- KHgF3 [P4/mmm]: r2SCAN meta-GGA volume 16.6 Å³/atom [expt.: KHgF3 (Cmmm): volume 17.15 Å³/atom (diffraction)]
- Mn6FeOsIr2 [I41md]: r2SCAN meta-GGA volume 13.5 Å³/atom
- Ga6P7H3 [R3]: r2SCAN meta-GGA volume 18.2 Å³/atom
- TiVCl6 [R-3]: DFT (PBE) volume 22.6 Å³/atom
- ordered W0.5Mo0.5O3 [R3m]: HSE06 hybrid DFT volume 14.0 Å³/atom
- Ho3ScO6 [R-3]: DFT (PBE) volume 14.1 Å³/atom
- Zn3(SO4)S2 [P21]: DFT (PBE) volume 15.9 Å³/atom
- Cu2MgTiO4 [C2/m]: r2SCAN meta-GGA volume 11.3 Å³/atom
- ZrCuSiAs-type LaZnAsO: r2SCAN meta-GGA volume 19.1 Å³/atom
- W2NiBe2Si [C2/m]: r2SCAN meta-GGA volume 11.2 Å³/atom
- PdSeS [P212121]: optB86b-vdW volume 20.4 Å³/atom
- Rb2LuScCl6 [P-3m1]: HSEsol volume 27.7 Å³/atom
- VF4 [I41md]: r²SCAN+U volume 12.4 Å³/atom [expt.: VF4 (P21/c): volume 12.83 Å³/atom (diffraction)]
- MnReI2Cl4 [C2]: r²SCAN+U volume 30.4 Å³/atom
- Ca5SbAs2 [I4/mcm]: DFT (PBE) volume 28.4 Å³/atom
- OsZn [P-6m2]: r2SCAN meta-GGA volume 13.8 Å³/atom
- C6H3N2Br5 [P1]: PBE+D3 volume 18.7 Å³/atom
- Zr3MnN [Cmcm], spin-paired calculation: r²SCAN+rVV10 volume 16.0 Å³/atom
- LiThON [Pnma]: r2SCAN meta-GGA volume 14.7 Å³/atom
- NaCu3S3 [P3m1], spin-paired calculation: r2SCAN meta-GGA volume 17.6 Å³/atom
- SrCu4Sn2 [I4/mcm]: DFT (PBE) volume 19.1 Å³/atom
- Cs2TlBiCl6 [Fm-3m]: r2SCAN meta-GGA volume 37.4 Å³/atom
- NiVCl6 [R-3]: r²SCAN+U volume 20.8 Å³/atom
- KMnCl3 [Pm-3m]: r²SCAN+U+rVV10 volume 24.9 Å³/atom
- Sr2TaO3(BO3) [P21]: r2SCAN meta-GGA volume 13.5 Å³/atom
- 1T-ZrS2: r2SCAN meta-GGA volume 24.0 Å³/atom
- VAl [Cmmm], spin-paired calculation: r2SCAN meta-GGA volume 14.0 Å³/atom
- SrNi2F6 [R32]: r2SCAN meta-GGA volume 13.3 Å³/atom
- Cs2K2OI2 [I4/mmm]: r²SCAN+rVV10 volume 38.9 Å³/atom
- Cs3As2Br9 [P-3m1]: r²SCAN+rVV10 volume 33.7 Å³/atom
- Ni2Te [P-3m1]: r²SCAN+rVV10 volume 17.0 Å³/atom
- ordered In0.5Ga0.5I [Pmma]: r2SCAN meta-GGA volume 35.6 Å³/atom